DFT results

Task: estimate the r2SCAN+D3(BJ) result for Al3B5N5P3 in Cm.
Answer: cell volume per atom 10.8 Å³ per atom

Q: What does r²SCAN give for Ta4CS5 in C2/m?
A: The cell volume per atom is 17.3 Å³ per atom.

Task: estimate the GGA-PBEsol result for ordered Cd0.6Zn0.4Se0.6Te0.4 in Cm.
Answer: cell volume per atom 28.0 Å³ per atom

Q: What does PET-OMAD-S (machine-learned potential) give for ScPd6Ge2 in P-62m?
A: The cell volume per atom is 15.1 Å³ per atom.

Task: estimate the GGA-PBEsol result for CsRbMgMnF6 in Pmmm.
Answer: cell volume per atom 14.7 Å³ per atom

Task: estimate the PET-OMat-S (machine-learned potential) result for PbFCl-type barium hydride chloride.
Answer: cell volume per atom 23.9 Å³ per atom
Measurements on BaHCl (P4/nmm) find a volume of 23.32 Å³/atom (diffraction).

Q: What does GGA-PBEsol give for ordered Mg0.5Zn0.5S0.75Se0.25 in P4/mmm?
A: The cell volume per atom is 17.3 Å³ per atom.

Q: What does SevenNet-0+D3(BJ) (machine-learned potential) give for In2Sb4S8ClF in Cm?
A: The cell volume per atom is 22.8 Å³ per atom.

Q: What does HSE06 give for V2WNi in P4/mmm?
A: The cell volume per atom is 13.1 Å³ per atom.

Task: estimate the PET-MAD-S 1.6 (machine-learned potential) result for CsGeTaS5 in P-1.
Answer: cell volume per atom 27.4 Å³ per atom

Task: estimate the PET-OMat-S (machine-learned potential) result for SrAg2Te2 in P-3m1.
Answer: cell volume per atom 29.9 Å³ per atom

Task: estimate the HSE06+D3 result for PtS2 in R-3m.
Answer: cell volume per atom 19.3 Å³ per atom
Measurements on PtS2 (P-3m1) find a volume of 18.26 Å³/atom (diffraction).

Q: What does r2SCAN+rVV10 give for ordered In0.2Ga0.8As0.4Sb0.6 in I-4m2?
A: The cell volume per atom is 27.1 Å³ per atom.

Task: estimate the r2SCAN+D3(BJ) result for Sn2SSe3 in P-1.
Answer: cell volume per atom 25.9 Å³ per atom

Task: estimate the PET-MAD-S 1.6 (machine-learned potential) result for SrCaAg in C2/m.
Answer: cell volume per atom 35.2 Å³ per atom

Q: What does r²SCAN give for Sn2SbTe4 in Fdd2?
A: The cell volume per atom is 34.6 Å³ per atom.

Task: estimate the SevenNet-0 (machine-learned potential) result for BaSiO3 in R-3m.
Answer: cell volume per atom 12.3 Å³ per atom

Q: What does r2SCAN+D3(BJ)-ATM give for Zr2TiVN4 in R3m?
A: The cell volume per atom is 10.5 Å³ per atom.

Task: estimate the PET-MAD-S 1.6+D3(BJ) (machine-learned potential) result for InGa3TeSe2S in Pm.
Answer: cell volume per atom 26.3 Å³ per atom

Task: estimate the MACE-MPA-0 (machine-learned potential) result for Sc3Pt2Al in Immm.
Answer: cell volume per atom 19.2 Å³ per atom

Task: estimate the GGA-PBEsol result for ordered Hf0.75Zr0.25CoNiIn in P-43m.
Answer: cell volume per atom 14.8 Å³ per atom

Q: What does r²SCAN give for V3AgS6 in R-3?
A: The cell volume per atom is 18.3 Å³ per atom.

Q: What does PET-OMat-S (machine-learned potential) give for SrLa3Mg2 in P4/mmm?
A: The cell volume per atom is 36.1 Å³ per atom.

Task: estimate the BEEF-vdW result for B2 RhIn.
Answer: cell volume per atom 17.2 Å³ per atom
In the lab, it shows a volume of 16.32 Å³/atom (diffraction).